First-principles data

formula; symmetry; experiment; functional; remark; ω_max(Γ) [cm^-1]
Ca₂LaNbO₆; Pc; -; DFT (r2SCAN); without LO-TO splitting; 733
Ba₂MnIrO₆; Fm3̄m; -; r2SCAN+U; without LO-TO splitting; 665
ZnBeTe₂; P4̄m2; -; r2SCAN+rVV10; without LO-TO splitting; 469
Ba₄TeSe₂S; Imma; -; r2SCAN+rVV10; without LO-TO splitting; 173
β-iron(II) molybdate; -; FeMoO4 (C2/m): highest zone-centre phonon = 926 cm⁻¹ (nanostructure, Raman); r2SCAN+U; "has imaginary modes; without LO-TO splitting"; 953
Zr₄Fe₂N; Fd3̄m; -; DFT (r2SCAN); without LO-TO splitting; 507
MnHf4(PO4)6; R-3; -; r2SCAN+U; without LO-TO splitting; 1260
Sr₃Al₂MoO₉; P3̄m1; -; DFT (r2SCAN); without LO-TO splitting; 828
Sr₅(PO₄)₃Cl (strontium chloride phosphate); P6₃/m; -; DFT (r2SCAN); without LO-TO splitting; 1102
SnVO₄; I4₁md; -; r2SCAN+U; without LO-TO splitting; 796
Ga₂GeO₄; Ama2; -; DFT (r2SCAN); without LO-TO splitting; 874
BaSrNI; R3̄m; -; r2SCAN+rVV10; without LO-TO splitting; 410
YMnInSe3; P21/m; -; r2SCAN+rVV10; without LO-TO splitting; 249
SrMoO₃ (strontium molybdate(IV)); P2₁/m; -; r2SCAN+U; without LO-TO splitting; 733
Bi₂Se₂S; Pnma; -; r2SCAN+rVV10; without LO-TO splitting; 257
2H-silver indium oxide; P6₃/mmc; AgInO2 (3-layer polytype, R-3m): highest zone-centre phonon = 614 cm⁻¹ (powder, Raman); DFT (r2SCAN); without LO-TO splitting; 648
AgRhS₂; R3̄m; -; DFT (r2SCAN); without LO-TO splitting; 399
trirutile nickel tantalate; -; -; r2SCAN+U; without LO-TO splitting; 886
AuF₄; Fdd2; -; DFT (r2SCAN); without LO-TO splitting; 635
Na₃BeAlSi₂O₈; P2₁2₁2; -; DFT (r2SCAN); without LO-TO splitting; 1098
YFeSbO₆; P312; -; r2SCAN+U; without LO-TO splitting; 691
MgFe₂SnO₆; R3; -; r2SCAN+U; without LO-TO splitting; 654
Sc4TiN5; I4/mmm; -; DFT (r2SCAN); without LO-TO splitting; 638
Ba₂SrAs₂; P2₁/c; -; r2SCAN+rVV10; without LO-TO splitting; 190
SrPO₃F (strontium monofluorophosphate); P2₁/c; highest zone-centre phonon = 1192 cm⁻¹ (powder, ATR infrared spectroscopy); DFT (r2SCAN); without LO-TO splitting; 1199
cubic titanium trialuminide; -; -; DFT (r2SCAN); without LO-TO splitting; 360
MgZnSe₂; P3m1; -; r2SCAN+rVV10; without LO-TO splitting; 299
BaTeSe₃; Pnma; -; r2SCAN+rVV10; without LO-TO splitting; 236
AgTaTeO₆; P3̄1c; -; DFT (r2SCAN); without LO-TO splitting; 732
Sr(H₂PO₂)₂ (strontium hypophosphite); C2/c; -; r2SCAN+rVV10; without LO-TO splitting; 2448
Cs₂TeO₄ (cesium tellurate); Pnma; -; DFT (r2SCAN); "has imaginary modes; without LO-TO splitting"; 810
Mg₂AuInSe₄; I4̄2m; -; r2SCAN+rVV10; "has imaginary modes; without LO-TO splitting"; 287